Simulation summary

rev-vdW-DF2 run on AuGaO2 (space group P4mm, No. 99) finished: near-Fermi-level density of states (DOS, window half-width ≈ 0.2 eV) = 0.414 states/eV per atom
LDA run on Sc3BBi (space group Pm-3m, No. 221) finished: near-Fermi-level density of states (DOS, window half-width ≈ 0.2 eV) = 0.491 states/eV per atom, Voigt–Reuss–Hill shear modulus = 70.60 GPa, VRH Young's modulus = 167.6 GPa, elastic constant C11 = 206.6 GPa, elastic constant C12 = 30.64 GPa, elastic constant C44 = 60.92 GPa
GGA-PBEsol run on ZrTiSnTe6, ultrathin sheet finished: near-Fermi-level density of states (DOS, window half-width ≈ 0.2 eV) = 0.436 states/eV per atom
r²SCAN run on GaB2N2As (space group P3m1, No. 156), at 10 GPa finished: near-Fermi-level density of states (DOS, window half-width ≈ 0.2 eV) = 0.018 states/eV per atom
GGA-PBEsol run on HfTi4CN4 (space group Imm2, No. 44) finished: near-Fermi-level density of states (DOS, window half-width ≈ 0.2 eV) = 0.358 states/eV per atom
r²SCAN run on LaB6 (space group Pm-3m, No. 221) finished: near-Fermi-level density of states (DOS, window half-width ≈ 0.2 eV) = 0.116 states/eV per atom
PBEsol+SOC run on TaSe2, ultrathin sheet finished: near-Fermi-level density of states (DOS, window half-width ≈ 0.2 eV) = 0.740 states/eV per atom
GGA-PBE run on TaGeSi (space group I4mm) finished: near-Fermi-level density of states (DOS, window half-width ≈ 0.2 eV) = 0.284 states/eV per atom, mean Fermi speed = 7.565 10⁵ m/s
r²SCAN run on ordered Ta0.5Nb0.5Si (space group R-3m, No. 166), at 8 GPa finished: near-Fermi-level density of states (DOS, window half-width ≈ 0.2 eV) = 0.559 states/eV per atom, mean Fermi speed = 5.426 10⁵ m/s
WC run on Ge-II finished: near-Fermi-level density of states (DOS, window half-width ≈ 0.2 eV) = 0.390 states/eV per atom, mean Fermi speed = 13.55 10⁵ m/s
revPBE run on MoReS4 (space group P-6m2) finished: near-Fermi-level density of states (DOS, window half-width ≈ 0.2 eV) = 0.621 states/eV per atom
GGA-PBEsol run on Ti5NiBSi2 (space group Amm2, No. 38), +2% biaxial strain in the (001) plane finished: near-Fermi-level density of states (DOS, window half-width ≈ 0.2 eV) = 0.942 states/eV per atom, ΔE vs. the undeformed cell = 9.459 meV per atom, ⟨σ∥⟩ (tension positive) = 5.540 GPa
WC run on WMoN2 (space group Pmc21), -1.6% biaxial strain in the (010) plane finished: near-Fermi-level density of states (DOS, window half-width ≈ 0.2 eV) = 0.416 states/eV per atom, ΔE vs. the undeformed cell = 11.96 meV per atom, ⟨σ∥⟩ (tension positive) = -12.12 GPa
GGA-PBE run on CoB (space group Pnma, No. 62) (remark: doubtful) finished: near-Fermi-level density of states (DOS, window half-width ≈ 0.2 eV) = 0.173 states/eV per atom
LDA run on Ta3Nb3CN2 (space group P3m1, No. 156) finished: near-Fermi-level density of states (DOS, window half-width ≈ 0.2 eV) = 0.381 states/eV per atom
revPBE run on ordered Hf0.5Zr0.5SnSe4, ultrathin sheet, +3% biaxial strain in its plane (remark: doubtful) finished: near-Fermi-level density of states (DOS, window half-width ≈ 0.2 eV) = 0.187 states/eV per atom
GGA-PBEsol run on GaB3PSb2As (space group Pm, No. 6) finished: near-Fermi-level density of states (DOS, window half-width ≈ 0.2 eV) = 0.163 states/eV per atom
r²SCAN run on fcc Co finished: near-Fermi-level density of states (DOS, window half-width ≈ 0.2 eV) = 0.735 states/eV per atom, mean Fermi speed = 5.078 10⁵ m/s, spin polarization around the Fermi energy = -67.40 %, largest atomic spin magnetic moment = 1.872 μB [lab value: Co (cubic close-packed (fcc), nanocrystalline, Fm-3m): ordered moment 1.8 μB (film, 21.6 nm, for Co, 300 K, SQUID magnetometry)]
GGA-PBE run on Co2AlCu (space group P-6m2, No. 187) finished: near-Fermi-level density of states (DOS, window half-width ≈ 0.2 eV) = 1.089 states/eV per atom, mean Fermi speed = 2.070 10⁵ m/s, spin polarization around the Fermi energy = -48.27 %, largest atomic spin magnetic moment = 1.130 μB, direction-averaged Drude plasma frequency = 4.413 eV, ħω_p,ab = 4.374 eV
PBE+D3(BJ) run on ordered In0.5Ga0.5As0.5Sb0.5 (space group R3m, No. 160), +2% biaxial strain in the (0001) plane finished: near-Fermi-level density of states (DOS, window half-width ≈ 0.2 eV) = 0.090 states/eV per atom
GGA-PBEsol run on TiVSiGe (space group Pm, No. 6), -0.8% biaxial strain in the (010) plane finished: near-Fermi-level density of states (DOS, window half-width ≈ 0.2 eV) = 0.687 states/eV per atom, mean Fermi speed = 3.299 10⁵ m/s, ΔE vs. the undeformed cell = 0.934 meV per atom, ⟨σ∥⟩ (tension positive) = -1.096 GPa
LDA run on Li2FeTe2 (space group P-4m2, No. 115), +1% biaxial strain in the (001) plane, other dimensions held (remark: not the ground state) finished: near-Fermi-level density of states (DOS, window half-width ≈ 0.2 eV) = 0.978 states/eV per atom, spin polarization around the Fermi energy = -98.90 %, largest atomic spin magnetic moment = 3.167 μB
r²SCAN run on Zr3Ga2 (space group P4/mbm, No. 127) finished: near-Fermi-level density of states (DOS, window half-width ≈ 0.2 eV) = 1.013 states/eV per atom
LDA run on PbSi4C3Ge2 (space group R3m, No. 160) finished: near-Fermi-level density of states (DOS, window half-width ≈ 0.2 eV) = 0.138 states/eV per atom